α-zinc diphosphide, -2.25% axial strain in the [001] direction by PET-OMat-S (machine-learned potential) => volume 20.0 Å³ per atom [observed: unstrained ZnP2 (P43212): volume 19.82 Å³/atom (diffraction)]
Ba2Sr2SbBr5 (Immm) by PET-OMat-S+D3(BJ) (machine-learned potential) => bulk modulus 23 GPa
kesterite Cu2ZnGeS4 (I-4), +1% biaxial strain in the (100) plane by DFT-PBEsol (remark: without LO-TO splitting) => highest zone-center phonon frequency 359 cm⁻¹
InPbO₃ (P3̄1m) by DFT-PBEsol (remark: without LO-TO splitting) => highest zone-center phonon frequency 605 cm⁻¹